r2SCAN+rVV10 run on CuN3 (space group I41/amd), at 8 GPa finished: volume per atom = 9.7 A^3/atom
MACE-MPA-0 (machine-learned potential) run on Au2InSb (space group P-1, #2) finished: volume per atom = 22.8 A^3/atom
DFT (PBEsol) run on Ni3Pd7 (space group C2/m, #12) finished: volume per atom = 13.4 A^3/atom
MACE-MPA-0+D3(BJ) (machine-learned potential) run on C2F3N (space group Cmc21, #36), at 3 GPa finished: volume per atom = 11.9 A^3/atom
DFT (PBEsol) run on InZn8 (space group I4/mmm, #139) finished: volume per atom = 15.3 A^3/atom
N12 run on BaO3Pd (space group P63/mmc, #194) finished: volume per atom = 14.6 A^3/atom
DFT (r2SCAN) run on Ir2Si (space group P-62m, #189) finished: volume per atom = 14.0 A^3/atom
DFT (PBEsol) run on D022 GaMn3 (space group I4/mmm, #139) (remark: not the ground state) finished: volume per atom = 11.7 A^3/atom
SevenNet-0 (machine-learned potential) run on CuIr2Zr3 (space group P4/mmm, #123) finished: volume per atom = 18.0 A^3/atom
DFT (r2SCAN) run on Ba2PbS3 (space group P-3m1, #164), P3m1 order with 17% unlike pairs finished: volume per atom = 30.9 A^3/atom
hybrid DFT (HSE06) run on rock-salt scandium monoselenide, -3% biaxial strain in the (111) plane finished: volume per atom = 19.7 A^3/atom; vs expt.: unstrained ScSe (Fm-3m): volume 20.09 Å³/atom (diffraction)
MS-B86bl run on Au5In2Bi2 (space group P-3m1) finished: volume per atom = 22.9 A^3/atom
hybrid DFT (HSE06) run on rock-salt InAs (space group Fm-3m) finished: volume per atom = 22.8 A^3/atom; vs expt.: InAs (F-43m): volume 27.79 Å³/atom (diffraction)
MACE-MPA-0 (machine-learned potential) run on B3In2NSb4 (space group R3m, #160) finished: volume per atom = 20.2 A^3/atom
DFT (PBEsol) run on In3GaSb4 (space group I-42m), -2% uniaxial strain along [110] finished: volume per atom = 32.7 A^3/atom
hybrid DFT (HSE06) run on AlNb2W12 (space group I4/m, #87) finished: volume per atom = 16.0 A^3/atom